Simulation summary

| crystal | symmetry | case | theory | volume [Å3/atom] | experiment |
|---|---|---|---|---|---|
| ordered Hf0.5Zr0.5S2 | Pc, no. 7 | - | DFT-PBEsol | 19.6 | - |
| NaCu3F7 | C2/c | - | PET-OMat-S (machine-learned potential) | 12.5 | volume 12.06 Å³/atom (diffraction) |
| SiO2 | Ima2 | +1% biaxial strain in the (001) plane | non-SCC DFTB (tight binding) | 17.1 | unstrained SiO2 (P3221): volume 12.56 Å³/atom (diffraction) |
| ordered Ga0.5Al0.5P0.5Sb0.5 | Pmm2, no. 25 | - | rev-vdW-DF2 | 24.8 | - |